We ran M06-2X on AgLi2PS4 [I-42m] (strained +2.25% in shear between [100] and [001]) and found that its calculated band gap is 5.62 eV.

We ran r²SCAN on In3Ga2AlP6 (indium gallium aluminum phosphide) [C222] and found that its calculated band gap is 1.63 eV.

We ran HSE06 on NiAs-type BaO [P63/mmc] (+2% biaxial strain in the (10-10) plane) and found that its calculated band gap is 3.77 eV. In the lab, unstrained BaO (Fm-3m) shows a band gap of 3.95 eV.

We ran r²SCAN+SOC on NbTaAl [Imma] (on the lattice of NbWAl) and found that its calculated band gap is 0.00 eV.